1. UIr (space group P21/c), +1.5% uniaxial strain along [010]: DFT-HSE06 density of states within about 0.4 eV of the Fermi level 0.606 states/eV per atom, spin polarisation near the Fermi level 21.67 %, largest spin moment on one atom 1.849 μB; vs measured: unstrained UIr (P21/c): ordered moment = 0.6 μB (for U)
2. tetragonal Sc₂TeSe (space group P4/mmm, tetragonal): PET-OMAD-S (machine-learned potential) shear modulus (Hill average) 37.52 GPa, Young's modulus (Hill average) 97.33 GPa, elastic constant C11 128.1 GPa, elastic constant C12 89.59 GPa, elastic constant C13 21.49 GPa, elastic constant C33 198.5 GPa
3. chalcopyrite ZnSiP2 (space group I-42d), +1.6% biaxial strain in the (001) plane: DFT-HSE06 volume 19 Å³/atom
4. tetragonal IrGa₄Al intermetallic (space group I4/mcm, tetragonal), biaxial ε_∥ = -3.6%, (001) plane: DFT (LDA) calculated band gap 0.0 eV
5. hexagonal V₂Rh₂GaAl intermetallic (space group P6̄m2, hexagonal): MACE-MPA-0 (machine-learned potential) (remark: without LO-TO splitting) highest zone-center phonon frequency 304 cm-1
6. Y6Rh2Al5ZnGe4 (space group Amm2): SevenNet-l3i5 (machine-learned potential) (remark: without LO-TO splitting) highest zone-center phonon frequency 342 cm-1
7. rhombohedral Rh₃Zn₂ intermetallic (space group R3̄m, rhombohedral): optB86b-vdW density of states within about 0.2 eV of the Fermi level 1.038 states/eV per atom
8. SnH4 (space group C2/c): evGW0@PBEsol calculated band gap 7.5 eV
9. tetragonal Ni₃PdPt₄Pb₄ intermetallic (space group I4mm, tetragonal), biaxial ε_∥ = -3%, (100) plane: DFT-r2SCAN strain normal to the (100) plane 4.497 %
10. cubic IrIn₂ intermetallic (space group Fm3̄m, cubic), same cell size and shape as IrPb₂: BEEF-vdW bulk modulus 40 GPa
11. hexagonal cesium rubidium lanthanum oxide CsRbLa₂O₄ (space group P6̄m2, hexagonal), uniaxially strained by -3% along [11̄00]: DFT-PBEsol mean electron effective mass 0.62 m_e
12. orthorhombic tantalum nickel boride TaNi₂B₄ (space group Immm, orthorhombic): DFT-r2SCAN density of states within about 0.2 eV of the Fermi level 0.368 states/eV per atom
13. tetragonal TiNi₄Pt₅ intermetallic (space group P4/mmm, tetragonal): DFT-r2SCAN (remark: doubtful) net magnetic moment 0.5 μB/atom
14. In4Cd3 (space group R-3m): revTPSS calculated band gap 0.0 eV
15. trigonal V₂MoS₄Se₂ (space group P3m1, trigonal): PBEsol+DMFT largest lasting moment of a d shell in the paramagnet 0.504 μB, largest instantaneous moment of a d shell 1.818 μB, mass enhancement of the quasiparticles 1.476
16. cubic ScNbMnFe intermetallic (space group P4̄3m, cubic): DFT-r2SCAN density of states within about 0.4 eV of the Fermi level 1.036 states/eV per atom, spin polarisation near the Fermi level -39.70 %, largest spin moment on one atom 1.955 μB
17. hexagonal Cu₁₀AlPt intermetallic (space group P6̄2m, hexagonal): MACE-MPA-0 (machine-learned potential) shear modulus (Hill average) 45.43 GPa, Young's modulus (Hill average) 122.7 GPa, elastic constant C11 205.7 GPa, elastic constant C12 126.8 GPa, elastic constant C13 80.98 GPa, elastic constant C33 244.5 GPa
18. A15 Mo₃Ge: DFT-HSE06 formation energy -0.2 eV/atom; vs measured: formation enthalpy = -21 kJ/mol, or -0.0544 eV/atom
19. CaTi2O4 (space group Cmcm): MS2 density of states within about 0.4 eV of the Fermi level 0.407 states/eV per atom
20. orthorhombic calcium magnesium oxide CaMgO₂ (space group Pmmn, orthorhombic): DFT-HSE06 calculated band gap 5.9 eV
21. orthorhombic CdGa₃ intermetallic (space group Cmmm, orthorhombic), under uniaxial strain of +2% in the [010] direction, other dimensions fixed: SevenNet-0 (machine-learned potential) energy relative to the unstrained cell 0.917 meV/atom, uniaxial stress, positive in tension 0.703 GPa
22. tetragonal gadolinium rhodium phosphide GdRhP (space group I4₁md, tetragonal): PBEsol+DMFT largest lasting moment of a d shell in the paramagnet 0.025 μB, largest instantaneous moment of a d shell 1.169 μB, mass enhancement of the quasiparticles 1.042
23. monoclinic Mo₃S₃SeTe₂ (space group Cm, monoclinic): r2SCAN+D3(BJ) formation energy -0.7 eV/atom
24. orthorhombic Hf₃SiO (space group Cmcm, orthorhombic): SCAN+rVV10 (remark: doubtful: it includes the strain energy of another functional's geometry) formation energy -1.6 eV/atom